formula & symmetry & case & lab value & method & remark & result \\
\hline
trigonal Zn2BeSeTe2 (11-20) surface & P3m1 & film thickness 4.1 Å & - & DFT-LDA & - & calculated lowest direct band-gap energy E_dir 2.804 eV \\
monoclinic TiAg2Cu2Te4 & C2 & - & - & r2SCAN meta-GGA & - & atomic volume 26.4 A^3/atom \\
chalcopyrite ZnGeP2 & I-42d & - & volume 20.05 Å³/atom (diffraction) & HSE06 hybrid DFT & - & atomic volume 20.1 A^3/atom \\
tetragonal NpOI & P4/nmm & - & - & HISS & - & highest spin moment of any atom 3.437 μB \\
tetragonal Al2CuPt2MnTi2 & P-4m2 & neutral copper vacancy (V_Cu), 32-site supercell & - & r2SCAN meta-GGA & - & average outward breathing displacement of the defect's nearest neighbours -0.036 angstrom; max. displacement of host atoms 0.055 angstrom \\
trigonal Zr3HfSb2As2 & P3m1 & - & - & DFT-LDA & - & average DOS within approximately ±0.4 eV of the Fermi level 0.331 states/eV per atom \\
tetragonal AuMg2BaSi & I4mm & - & - & r²SCAN+rVV10 & - & average DOS within approximately ±0.2 eV of the Fermi level 0.380 states/eV per atom \\
PbGe5Se6 & P-62m & - & - & DFT (PBEsol) & - & ΔHf -0.15 eV per atom \\
LaCo4B & P6/mmm & Ba substituting for La (20-fold site), 1 in 6 & - & SOGGA & doubtful: it includes the strain energy of another functional's geometry & substitution energy 2.10 eV \\
hexagonal WS2O & P6/mmm & - & - & PET-MAD-S 1.6 (machine-learned potential) & - & polycrystalline shear modulus in the Voigt-Reuss-Hill approximation 66.51 GPa; polycrystalline Young's modulus (Hill) 165.3 GPa; C11 199.8 GPa; C12 56.10 GPa; C13 18.04 GPa; C33 410.0 GPa \\
tetragonal Ir5Sc4Y & P4/mmm & - & - & r²SCAN+rVV10 & - & atomic volume 17.0 A^3/atom \\
monoclinic Hg3Cd3S2Te4 & Pm & substitutional chlorine impurity at the tellurium site (Cl_Te) (site 2 of 4), site fraction 1/8 & - & DFT (PBEsol) & - & substitution energy -0.35 eV \\
Th2S2SeH2 & - & substitutional cerium impurity at the thorium site (Ce_Th) in a sheet, 25% Ce doping & - & DFT (PBEsol) & doubtful & IP 7.15 eV \\
tetragonal Mo5W4Ta & P4/mmm & - & - & EAM (force field) & - & C44 125.7 GPa; ν_VRH 0.303; speed of sound (longitudinal, polycrystalline) 5.574 km/s; transverse wave speed cT in a polycrystalline solid 2.961 km/s; elastic Debye temperature θD 390.6 K \\
rhombohedral Zn5Cd2S5Te2 & R3m & neutral tellurium vacancy (V_Te) (site 2 of 2), 42-site supercell & - & vdW-DF-C09 & - & calculated width of the largest electronic gap close to EF 0.326 eV; calculated HOMO-LUMO gap 0.326 eV \\
triclinic silicon dioxide & P1 & neutral oxygen vacancy (V_O) (site 2 of 8), O-rich case, periodic cell with 24 atoms & - & SevenNet-0 (machine-learned potential) & - & E_f 5.70 eV \\